DFT results

- Pd$_7$PbP$_2$ [I4/mmm, tetragonal], +1.2% biaxial strain in the (001) plane: PET-OMat-S (machine-learned potential) mean atomic volume 16.5 A^3/atom
- ErAl2 [Fd-3m], +2.4% biaxial strain in the (001) plane: SevenNet-0 (machine-learned potential) mean atomic volume 20.4 A^3/atom
- TiIrSi [Pnma, orthorhombic], -0.5% uniaxial strain along [001]: r2SCAN mean atomic volume 14.5 A^3/atom
- ScBi$_3$Ru$_2$O$_9$ [C2/m, monoclinic], at 5 GPa: SevenNet-0 (machine-learned potential) mean atomic volume 13.0 A^3/atom
- C8H26Al2N4 [P-1], at 3 GPa: SevenNet-0+D3(BJ) (machine-learned potential) mean atomic volume 7.1 A^3/atom
- Pb$_2$Cd$_4$SSe$_5$ [P3m1, trigonal]: SOGGA11 mean atomic volume 34.4 A^3/atom
- cubic lead hafnate [Pm-3m, cubic]: HSE06 mean atomic volume 13.9 A^3/atom; vs experiment: PbHfO3 (Pbam): volume = 14.10 Å³/atom (100 K, diffraction)
- HfPdGa [P-62m, hexagonal]: r2SCAN+SOC mean atomic volume 17.0 A^3/atom; vs experiment: HfPdGa (P-62c): volume = 16.99 Å³/atom (293 K, diffraction)
- KBiSTe [P2$_1$/m, monoclinic]: HSE06 mean atomic volume 32.0 A^3/atom
- CsRbMgI₄ [I4mm]: vdW-DF2 mean atomic volume 47.0 A^3/atom
- ScTaCoZn [P4mm]: r2SCAN (remark: doubtful: the cells may be in different spin or electronic states, so their differences needn't come from the stated change) mean atomic volume 15.8 A^3/atom
- Zn3Se2Te [P31m]: N12 mean atomic volume 24.4 A^3/atom
- Cd6SnS3Se4 [Cm]: PBEsol mean atomic volume 21.7 A^3/atom
- Pt$_4$S [P-42$_1$c, tetragonal]: r2SCAN mean atomic volume 15.3 A^3/atom
- AgCl$_3$ [R-3m, rhombohedral]: MS0 mean atomic volume 27.0 A^3/atom
- Ta$_3$VCrN$_5$ [R3m, rhombohedral]: r2SCAN mean atomic volume 10.1 A^3/atom